DFT results

Measurements on Cs2HfF6 (P-3m1) find a = 6.39, c = 5 Å (diffraction).
Q: What does rev-vdW-DF2 give for Cs<sub>2</sub>HfF<sub>6</sub> (cesium hexafluorohafnate) in P-3m1?
A: The lattice constant a is 6.376 Å and the lattice constant c is 4.982 Å.

Measurements on Zn2Te3O8 (C2/c) find a formation enthalpy of -1722 kJ/mol (powder, 298.15 K, acid-solution calorimetry in 5 N HCl).
Task: estimate the r2SCANh result for zincospiroffite (Zn<sub>2</sub>Te<sub>3</sub>O<sub>8</sub>).
Answer: formation energy -1.27 eV per atom

Q: What does DFT-HSE06 give for Ga<sub>3</sub>CuK<sub>2</sub>Se<sub>6</sub> in C2/c (based on the r²SCAN-rVV10 crystal structure)?
A: The calculated least direct gap is 2.41 eV.

As measured, ScIr (Pm-3m) has a volume of 16.48 Å³/atom (diffraction).
Q: What does PBE0 give for B2 ScIr in Pm-3m?
A: The volume is 16.5 Å³ per atom.

Experiment gives GdC2 (I4/mmm) a formation enthalpy of -25 kcal/mol (298 K).
Task: estimate the r2SCAN+rVV10 result for alpha-gadolinium dicarbide.
Answer: formation energy -0.33 eV per atom

In the lab, Tl3AsSe3 (R3m) shows a = 9.8, c = 7.08 Å.
Task: estimate the r2SCAN-L result for Tl<sub>3</sub>AsSe<sub>3</sub> (thallium arsenic selenide) in R3m.
Answer: lattice constant a 10.151 Å and lattice constant c 7.170 Å

Task: estimate the DFT-HSE06 result for Sn<sub>3</sub>Ce in Pm-3m.
Answer: spin moment of Ce 1.00 μB

Experiment gives BiSCl (Pnma) a = 7.7, b = 4, c = 9.87 Å (diffraction, on the paper's own axes).
Task: estimate the DFT-HSE06 result for demicheleite-(Cl) (bismuth sulfochloride) (remark: it relaxed far from the starting structure).
Answer: lattice constant a 7.699 Å, lattice constant b 3.977 Å and lattice constant c 11.318 Å

When Ni3S2 (R32) is measured, a = 5.746, c = 7.134 Å (heazelwoodite, rhombohedral).
Q: What does revPBE+D3 give for rhombohedral nickel subsulfide (remark: D3 may have made this false)?
A: The lattice constant a is 5.637 Å and the lattice constant c is 6.996 Å.

Experiment gives GaMnNi2 (Fm-3m) a = 5.825 Å (cubic L2_1 Heusler austenite, powder, neutron diffraction).
Q: What does LAK give for cubic Heusler GaMnNi<sub>2</sub>?
A: The lattice constant a is 5.895 Å.

Experiment gives NdTe2 (P4/nmm) a band gap of 0.48 eV.
Q: What does HISS give for NdTe<sub>2</sub> (neodymium ditelluride) in P4/nmm (based on the r²SCAN-rVV10 crystal structure) (remark: 4f levels left out)?
A: The calculated band gap is 0.00 eV.

When YbTe (Fm-3m) is measured, the volume is 32.31 Å³/atom (diffraction).
Q: What does r2SCAN+D4 give for YbTe (ytterbium telluride) in Fm-3m?
A: The volume is 30.5 Å³ per atom.

Task: estimate the r2SCAN+rVV10 result for orthorhombic antimony selenide (remark: the highest polar mode's).
Answer: TO phonon at Γ 230 cm⁻¹

When BiKSe2 (R-3m) is measured, the volume is 30.22 Å³/atom (298 K, diffraction).
Q: What does vdW-DF2 give for α-NaFeO2-type BiKSe<sub>2</sub>?
A: The volume is 33.2 Å³ per atom.

Task: estimate the LC-ωPBE result for orthorhombic barium bromide (based on the r²SCAN-rVV10 crystal structure).
Answer: calculated band gap 10.42 eV

As measured, Li3N (P6/mmm) has a = 3.648, c = 3.875 Å (α).
Task: estimate the optB88-vdW result for Li<sub>3</sub>N (lithium nitride) in P6/mmm.
Answer: lattice constant a 3.618 Å and lattice constant c 3.854 Å